| Compound | Symmetry | measured | Theory | Remark | Result |
|---|---|---|---|---|---|
| V6O13 | C2/m | V6O13 (phase not stated): band gap = 0.12 eV (100 K, insulating phase, approximate, angle-integrated photoemission gap, soft X-ray photoemission) | HSE06 | - | calculated band gap 0.00 eV |
| Tb2SnSe4 | P2/m | - | HSE06 | without LO-TO splitting | highest phonon wavenumber at q = 0 (without LO–TO splitting) 175 cm^-1 |
| GdPb | P4/mmm | - | r2SCAN | - | magnetic moment 0.00 Bohr magnetons per atom |
| SrPdTeO6 | P312 | - | Boltzmann equation in the hybrid HSE06 | - | relative coherence contribution to the lattice thermal conductivity at 300 K (BTE, HSE06) 1.38 %; κ_L,max/κ_L,min at 300 K (HSE06, BTE) 2.99; HSE06 lattice thermal conductivity along the least conductive direction at 300 K 4.84 W m-1 K-1; mean relative phonon linewidth at 300 K (BTE, HSE06) 0.69 %; HSE06-BTE ⟨κ_l⟩ at 300 K 11.25 W m-1 K-1 |
| Sc2AlSi2 | P4/mbm | - | r2SCAN | - | r2SCAN resistivity of a square wire of width 8 nm at 300 K, including any spin-orbit correction 45.3 μΩ·cm; τ_Drude (300 K, r2SCAN, SOC-corrected where applicable) 16.5 fs; phonon-limited resistivity at 77 K from the Ziman formula (r2SCAN, including any spin-orbit correction) 2.36 μΩ·cm; plasma energy ħω_p calculated with r2SCAN, including any SOC shift 3.33 eV; phonon-limited TCR at 300 K 0.408 % per K; r2SCAN electrical resistivity anisotropy ratio (max/min, including any SOC correction) 1.20 |
| Pb2Lu2O7 | Fd-3m | - | DD-RSH-CAM with spin-orbit coupling | - | calculated excess of the smallest direct bandgap over the fundamental bandgap at the DD-RSH-CAM level 0.00 eV |
| HfBi4 | P4/mcc | - | r2SCAN+rVV10 | - | formation enthalpy -0.01 eV/atom |
| Pd4Cu3Al2 | P-3m1 | - | r2SCAN | - | D_calc 9.25 g/cm^3; E_hull (compound itself excluded from the hull) 30 meV/atom; E_coh 4.46 eV/atom; DOS at the Fermi level 0.19 per eV per atom |
| Sc6AsSe5 | C2/m | - | r2SCAN | - | compression modulus 84 GPa |
| ZrV2O7 (zirconium vanadate) | Pa-3 | highest zone-centre phonon = 1023 cm⁻¹ (powder, 295 K, Raman) | HSE06 | - | HSE06 maximum zone-center phonon frequency without the non-analytical term correction 1071 cm^-1; HSE06 integrated intensity of the strongest infrared band 10822 km/mol per formula unit; HSE06 total integrated infrared absorption intensity per unit volume 117.63 km/mol per Å³; HSE06 intensity of the strongest IR band as a share of the total IR intensity 52 %; frequency ω of the mode with the highest IR intensity at the HSE06 level 800 cm^-1 |
| Pb3Ti2O7 | I4/mmm | - | HSE06 | - | calculated band gap 2.65 eV |
| delta-TaNi3 | - | volume = 12.22 Å³/atom (diffraction) | r2SCAN | - | volume per atom 12.0 Å³ per atom |
| Ga3AlP4 | I-42m | - | HSE06 | - | calculated band gap 2.28 eV |
| Ag2Al2Te3Se | C2 | - | HSEsol | - | high-frequency dielectric constant 7.01; frequency of the lowest Γ-point optical mode 34 cm^-1; highest Γ-point phonon frequency including LO–TO splitting 360 cm^-1 |
| Rb2GeP2 | Ibam | - | G0W0@r2SCAN, before the exciton | - | calculated E_g (G0W0, no excitonic correction) 2.37 eV |
| YAP (yttrium orthoaluminate) | - | - | r2SCAN, harmonic | - | max. phonon freq. (r2SCAN) 762 cm^-1; lowest r2SCAN vibrational frequency among modes that double the unit cell (negative for an imaginary mode) 101 cm^-1; high-to-low edge ratio of the lowest-lying vibrational band gap at the r2SCAN level (1 if no gap opens) 1; harmonic ρc_v(298 K) from r2SCAN 2.932 MJ/(m³·K) |